type-II clathrate Na₃Si₁₇ / BEEF-vdW / lattice parameter along the a axis: 14.766 Å [experimental value: a = 14.717 Å (single crystal, X-ray diffraction from)]
cubic BaSnO₃ / BEEF-vdW / lattice parameter along the a axis: 4.188 Å [experimental value: a = 4.115 Å (cubic perovskite)]
KSb5S8 (Pc) / vdW-DF-cx / lattice parameter along the a axis: 8.148 Å / length of lattice vector b: 19.316 Å / c lattice constant: 11.873 Å / β angle: 131.40 deg
orthorhombic CsLiSO₄ (Pnma) / optB86b-vdW / lattice parameter along the a axis: 8.561 Å / length of lattice vector b: 5.460 Å / c lattice constant: 9.601 Å [experimental value: a = 8.809, b = 5.449, c = 9.444 Å (diffraction, on the paper's own axes)]
hexagonal Cr₂GaC (P6₃/mmc) / vdW-DF2 / lattice parameter along the a axis: 2.968 Å / c lattice constant: 12.711 Å [experimental value: a = 2.884, c = 12.605 Å (powder XRD)]
rutile FeF₂ (P4₂/mnm) / B3LYP / lattice parameter along the a axis: 4.750 Å / c lattice constant: 3.335 Å [experimental value: a = 4.69, c = 3.309 Å (tetragonal)]
alpha-Sb₂Te₃ / optB88-vdW / lattice parameter along the a axis: 4.347 Å / c lattice constant: 31.195 Å [experimental value: a = 4.265, c = 30.444 Å (powder X-ray diffraction)]
rutile-type IrO₂ / B3LYP / lattice parameter along the a axis: 4.528 Å / c lattice constant: 3.170 Å [experimental value: a = 4.49, c = 3.14 Å (rutile)]
cubic LiI / vdW-DF2 / lattice parameter along the a axis: 6.158 Å [experimental value: a = 6.012 Å (300 K)]
cubic CeOs₄P₁₂ (Im3̄) / BEEF-vdW / lattice parameter along the a axis: 8.123 Å [experimental value: a = 8.063 Å (filled skutterudite, LaFe4P12 type)]
orthorhombic IrS₂ (Pnma) / GGA-PBEsol / lattice parameter along the a axis: 19.721 Å [experimental value: a = 19.791, b = 3.567, c = 5.624 Å (diffraction, on the paper's own axes)]
fluorite-type HgF₂ / vdW-DF-cx / lattice parameter along the a axis: 5.563 Å [experimental value: a = 5.54 Å (fluorite type)]
hexagonal Er (P6₃/mmc) / vdW-DF3-opt2 / lattice parameter along the a axis: 3.527 Å / c lattice constant: 5.472 Å [experimental value: a = 3.559, c = 5.585 Å (hcp, 297 K)]
CsTmCdTe3 (Cmcm) / rev-vdW-DF2 / lattice parameter along the a axis: 4.453 Å / length of lattice vector b: 16.730 Å / c lattice constant: 11.675 Å [experimental value: a = 4.457, b = 16.824, c = 11.696 Å (293 K, diffraction, on the paper's own axes)]
orthorhombic K₂SO₄ (Pnma) / RPBE / lattice parameter along the a axis: 7.855 Å / length of lattice vector b: 6.039 Å / c lattice constant: 10.633 Å [experimental value: a = 7.429, b = 5.73, c = 10.01 Å (100 K, diffraction, on the paper's own axes)]
MnSO4 (Cmcm) / RPBE / lattice parameter along the a axis: 5.402 Å / length of lattice vector b: 8.309 Å / c lattice constant: 7.128 Å [experimental value: a = 5.267, b = 8.046, c = 6.848 Å (diffraction, on the paper's own axes)]
Bi3(TeO6)(BO3) (P63) / PBE0 / lattice parameter along the a axis: 8.819 Å / c lattice constant: 5.902 Å [experimental value: a = 8.751, c = 5.898 Å (293 K, diffraction)]
defect chalcopyrite HgGa₂Se₄ / rev-vdW-DF2 / lattice parameter along the a axis: 5.781 Å / c lattice constant: 10.912 Å [experimental value: a = 5.715, c = 10.78 Å (defect chalcopyrite, 298 K)]
orthorhombic Na₂Ga₂GeS₆ (Fdd2) / revPBE+D3 / lattice parameter along the a axis: 12.565 Å / length of lattice vector b: 22.222 Å / c lattice constant: 7.127 Å [experimental value: a = 12.405, b = 22.73, c = 7.274 Å (293 K, diffraction, on the paper's own axes)]
double perovskite Ba₂MgWO₆ / HSE06+D3 / lattice parameter along the a axis: 8.019 Å [experimental value: a = 8.134 Å (295 K, X-ray diffraction)]
monoclinic B₂S₃ (P2₁/c) / r2SCAN+D3 / lattice parameter along the a axis: 3.977 Å / length of lattice vector b: 10.725 Å / c lattice constant: 18.722 Å / β angle: 97.66 deg
C14 GdRu₂ / rev-vdW-DF2 / lattice parameter along the a axis: 5.237 Å / c lattice constant: 8.959 Å [experimental value: a = 5.271, c = 8.904 Å (MgZn2 type)]
bertrandite Be₄Si₂O₇(OH)₂ / GGA-PBEsol / lattice parameter along the a axis: 8.710 Å / length of lattice vector b: 15.187 Å / c lattice constant: 4.569 Å [experimental value: a = 8.713, b = 15.268, c = 4.568 Å (diffraction, on the paper's own axes)]
Au2HfAl (Fm-3m) / GGA-PBE / lattice parameter along the a axis: 6.617 Å [experimental value: a = 6.55 Å (Cu2AlMn type, from two-phase alloy of this nominal composition, X-ray powder diffraction)]